[HSE06 hybrid DFT] K3Ag2AuBi2 (space group C2/m): calculated band-gap energy = 1.26 eV
[HSE06 hybrid DFT] LaSe2 (space group P2_1/c): calculated band-gap energy = 0.74 eV; vs experimental value: LaSe2 (P21/c): band gap 1.06 eV (film, optical transmission)
[HSE06 hybrid DFT] Li3P2O2N3 (space group P21): calculated band-gap energy = 7.15 eV
[r2SCAN meta-GGA] RuTl2F6 (space group C2/m): calculated band-gap energy = 0.66 eV